When Cs2S3 in Cmc21 is calculated with PBE, the V/N is 36.7 Å^3/atom. When Cs2S3 (Cmc21) is measured, the volume is 34.21 Å³/atom (diffraction).

When Bi2SSeTe in R3m is calculated with LDA, the V/N is 28.1 Å^3/atom.